DFT results

Task: estimate the PBEsol+D3(BJ)-ATM result for Ga3P2As (space group P3m1).
Answer: calculated lowest direct bandgap 1.349 eV

Task: estimate the HSE06 result for NaNbO3 (space group Pm-3m).
Answer: calculated lowest direct bandgap 3.579 eV
Measurements on NaNbO3 (Pbcm) find a smallest direct gap of 4.45 eV (295 K, spectroscopic ellipsometry).

Q: What does PBE0 give for bismuth titanate (space group C2/m)?
A: The calculated lowest direct bandgap is 4.616 eV.

Task: estimate the HSE06 result for bismuth scandate (space group I4/mcm).
Answer: calculated lowest direct bandgap 2.176 eV

Q: What does HSE06 give for TiWO5 (space group I4mm) (at 12 GPa)?
A: The calculated lowest direct bandgap is 2.252 eV.

Q: What does HSE06 give for SnSiO4 (space group P2)?
A: The calculated lowest direct bandgap is 4.624 eV.

Task: estimate the r2SCAN result for AlIn7N8 (space group Pm) (+1% biaxial strain in the (001) plane).
Answer: calculated lowest direct bandgap 0.366 eV

Task: estimate the r2SCAN result for a free-standing 2D crystal of tin selenide (remark: doubtful: it relaxed to a cell whose proportions differ from the given one's by over 8%).
Answer: calculated lowest direct bandgap 1.661 eV

Q: What does PBEsol give for Mg2YbSb2 (space group P-3m1) (+1.5% biaxial strain in the (0001) plane, other dimensions held) (remark: 4f levels left out)?
A: The calculated lowest direct bandgap is 1.138 eV.

Q: What does LDA (VWN) give for anti-litharge copper(I) iodide (-2% uniaxial strain along [110])?
A: The calculated lowest direct bandgap is 1.283 eV.
Measurements on unstrained CuI (γ, zincblende, F-43m) find a band gap of 3.12 eV (0 K, direct).

Task: estimate the PBE result for alpha-cristobalite SiO2 (space group P41212) (-1.5% uniaxial strain along [001]).
Answer: calculated lowest direct bandgap 5.514 eV
In the lab, unstrained SiO2 (P42/mnm) shows an optical gap of 8.75 eV (single crystal, 290 K, optical absorption threshold).

Q: What does PBE+D3(BJ) give for W2SSe3 (space group P3m1)?
A: The calculated lowest direct bandgap is 1.318 eV.

Task: estimate the revPBE result for ScLuO3 (space group R-3c).
Answer: calculated lowest direct bandgap 3.166 eV

Q: What does PBEsol give for cassiterite (tin dioxide) (at 5 GPa)?
A: The calculated lowest direct bandgap is 1.136 eV.
When SnO2 (P42/mnm) is measured, the band gap is 3.6 eV (n-type).

Q: What does GW (G0W0@PBE) give for Pb2K2PSb (space group P3m1) (remark: doubtful: the step to a band edge, which was taken from another method's bands, may not hold here)?
A: The calculated lowest direct bandgap is 0.347 eV.

Q: What does HSE06@PBE give for Al2YLaO6 (space group P-3m1)?
A: The calculated lowest direct bandgap is 5.595 eV.

Task: estimate the GW (G0W0@PBE) result for SnSi7 (space group P-43m) (+0.5% uniaxial strain along [110]).
Answer: calculated lowest direct bandgap 0.620 eV

Q: What does HSE06@PBE give for hafnium silicate (space group F-43m) (-1% biaxial strain in the (001) plane)?
A: The calculated lowest direct bandgap is 6.367 eV.

Q: What does HSE06 give for AlGa2AsSb2 (space group P3m1)?
A: The calculated lowest direct bandgap is 0.920 eV.

Q: What does PBE+D3(BJ) give for Hf3S4Se2 (space group Cm) (+1% biaxial strain in the (010) plane)?
A: The calculated lowest direct bandgap is 0.900 eV.

Task: estimate the HSE06 result for Sn2BiNaO6 (space group P4mm).
Answer: calculated lowest direct bandgap 3.262 eV

Q: What does revPBE+U+D4 give for ZnMg2O3 (space group P-3m1) (+2% biaxial strain in the (0001) plane)?
A: The calculated lowest direct bandgap is 2.687 eV.

Q: What does GW (G0W0@PBE) give for HfSSe (space group P3m1)?
A: The calculated lowest direct bandgap is 2.556 eV.

Task: estimate the r2SCAN+SOC result for a free-standing 2D crystal of tungsten ditelluride.
Answer: calculated lowest direct bandgap 0.789 eV